Calculated properties

hexagonal LiFeO$_{2}$ (P6$_{3}$mc) / hybrid DFT (HSE06) / computed band gap E$_{g}$: 2.9 eV
hexagonal Sc$_{2}$GeN (P6$_{3}$/mmc), (10$\bar{1}$0) surface plane / RPBE / RPBE molecular adsorption energy of N$_{2}$: -0.30 eV
rhombohedral Cs$_{3}$Zr$_{7}$BCl$_{20}$ (R$\bar{3}$c) / r²SCAN+rVV10 / density ρ: 3.64 g/cm^3 / energy relative to the most stable decomposition products: 1 meV per atom / cohesive energy (E$_{coh}$): 4.71 eV/atom
tetragonal BaRuGe (P4/nmm) / r²SCAN+rVV10 / atomic volume: 25 Å3/atom
Ag2CrO4 (Pnma) / DFT (r2SCAN) / enthalpy of formation: -1.2 eV/atom [measured: formation enthalpy -731.5 kJ/mol (298 K, Barin's thermochemical tables)]
monoclinic Tb$_{5}$ZrN$_{6}$ (C2/m), (1 0 $\bar{1}$) surface plane / DFT (r2SCAN) / electron work function: 2.0 eV
monoclinic Cu$_{2}$GeS$_{3}$ (Cc) / r²SCAN+rVV10 / enthalpy of formation: -0.4 eV/atom [measured: formation enthalpy -226 kJ/mol (298 K, EMF)]
triclinic CuHgZn$_{2}$InS$_{5}$ (P1), neutral V$_{Cu}$, under copper-rich conditions / DFT (r2SCAN) / ΔE$_{f}$: 0.9 eV